Simulation summary

Task: estimate the r2SCAN result for InB₃P₃As (No. 8) (at 2 gigapascals).
Answer: largest B–ligand distance in the first coordination shell 2.260 Å and relative volume change -1.717 %

Task: estimate the PET-OMat-S (machine-learned potential) result for PbTi₄C₂Se (No. 187).
Answer: G_Hill 92.12 GPa, Young's modulus (Voigt–Reuss–Hill average) 224.6 GPa, single-crystal elastic constant C11 261.7 GPa, single-crystal elastic constant C12 78.43 GPa, single-crystal elastic constant C13 64.75 GPa and single-crystal elastic constant C33 260.7 GPa

Task: estimate the HSE06 result for Sc2S3 (Fddd) (at 1.5 GPa).
Answer: theoretical min. direct gap 1.941 eV and hole effective mass mh* harmonically averaged over directions 0.445 m_0
In experiments on Sc2S3 (Fddd) at ambient pressure, the band gap is 2.8 eV.

Task: estimate the MEAM (force field) result for Ni₉CoMn₂ (No. 123).
Answer: min. optical phonon freq. at Γ (imag. as negative) 102.6 cm⁻¹

Task: estimate the MS1 result for W₅AlTa₄ (No. 123) (-1.2% (100) biaxial strain).
Answer: density of states within about 0.2 eV of the Fermi energy 0.682 states/eV per atom

Q: What does HSEsol give for TlSrBa₂O (No. 123)?
A: The average volume per atom is 30.5 A^3/atom.

Q: What does MACE-MPA-0 (machine-learned potential) give for ZnCu₂Fe (No. 123)?
A: The bulk modulus B is 117 GPa.

Q: What does LDA give for Mo₂NbSi₃C₆ (No. 156)?
A: The density of states within about 0.4 eV of the Fermi energy is 0.365 states/eV per atom.

Q: What does r2SCAN give for In₄AuPd₅ (No. 123) (+3% (100) biaxial strain)?
A: The unit-cell edge length c is 16.63 Å, the mass density is 11.28 g/cc, the nearest-neighbor distance averaged over all atoms is 2.819 Å, the shortest Pd nearest-neighbour distance is 2.770 Å, the largest Pd–ligand distance in the first coordination shell is 3.381 Å and the strain along the (100) plane normal is -4.323 %.

Task: estimate the r2SCAN result for SnS (No. 139).
Answer: theoretical min. direct gap 1.367 eV
In the lab, SnS (orthorhombic layered, Pnma) shows a smallest direct gap of 1.33 eV (single crystal, 300 K, spectroscopic ellipsometry).

Task: estimate the PBEsol result for SnThTe₃ (No. 11).
Answer: average volume per atom 32.6 A^3/atom

Task: estimate the HSE06 result for RuIrScB₂ (No. 119).
Answer: ΔHf -0.71 eV/atom

Task: estimate the HSE12s result for Sn₂AuPd₉ (No. 164) (in the Ni₉AuSn₂ lattice).
Answer: theoretical band gap Eg 0.00 eV

Task: estimate the SevenNet-0 (machine-learned potential) result for Al₆Cu₂MoNb₃ (No. 156).
Answer: average volume per atom 15.1 A^3/atom

Task: estimate the PBEsol result for SnHg₃Se₂Br₆ (No. 12).
Answer: ΔHf -0.58 eV/atom

Q: What does LAK give for CaBaPBr (No. 166)?
A: The average volume per atom is 34.6 A^3/atom.